Calculated properties

formula	symmetry	case	theory	remark	result	experiment
CaGe₂O₅	P1̄, No. 2	-	r2SCAN meta-GGA	-	unit-cell parameter a 5.431 Å; unit cell dimension b 5.550 Å; c-axis lattice parameter 6.891 Å; density ρ 4.823 g/cc; average nearest-neighbor distance ⟨d_NN⟩ 1.841 Å	c = 6.862 Å (powder X-ray diffraction, on the paper's own axes); CaGe2O5 (phase not stated): density 4.86 g/cm³
neon	Fm3̄m, No. 225	-	MS2	-	calculated E_g^dir 12.49 eV	Ne (Fm-3m): band gap 21.58 eV (at an unstated temperature, by optical transmission, on a film)
Al₂As₂In₃P₃	R3m, No. 160	-	PET-OMat-S (machine-learned potential)	-	volume 25.2 Å3/atom	-
Ag₅Au₂	I4/mmm, No. 139	ε_biax = +1% in the (100) plane	DFT-LDA	doubtful: the k-mesh, or the interpolation on it, may be too coarse	mean density of states in a window of roughly ±0.2 eV centred on E_F 0.236 states/eV per atom	-
C₇H₅Cl₂NO₂	P1̄, No. 2	at the lattice parameters of C₇H₅Br₂NO₂	r2SCAN meta-GGA	-	calculated E_g^dir 3.013 eV	-
Ga₂Mg₂S₅	P3̄m1, No. 164	ε_biax = -2% in the (0001) plane	HSE06+D3	-	unit-cell parameter a 3.613 Å; c-axis lattice parameter 15.47 Å; density ρ 3.307 g/cc; average nearest-neighbor distance ⟨d_NN⟩ 2.322 Å; minimum first-shell distance around Mg 2.490 Å; distance from magnesium to the furthest atom in its first coordination sphere 2.577 Å	-
CCoCrFeY	Pmmm, No. 47	ε_biax = -3% in the (001) plane	PBEsol+DMFT	-	calculated band gap 0.00 eV	-
CdLaPS	R3̄m, No. 166	-	GGA-PBEsol	-	hole effective mass (harmonic mean over directions) 0.632 mₑ; modulus of rigidity (Hill average) 28.05 GPa; Young's modulus E in the Hill approximation 73.75 GPa; C11 106.5 GPa; C12 54.99 GPa	-
Cu₄N₁₂OSb₆	I4̄3m, No. 217	-	DFT-LDA	-	mean density of states in a window of roughly ±0.4 eV centred on E_F 0.700 states/eV per atom	-
Ca₃CuN₂O	P4/mmm, No. 123	+2% [001] uniaxial strain	HSE06 hybrid DFT	-	volume 15.1 Å3/atom	-
Al₄CoCu₂	C2/m, No. 12	-	mBEEF	-	mean density of states in a window of roughly ±0.2 eV centred on E_F 0.421 states/eV per atom	-
Br₅Na₃Rb₂	C2/m, No. 12	-	HSE06 hybrid DFT	-	calculated band gap 5.17 eV	-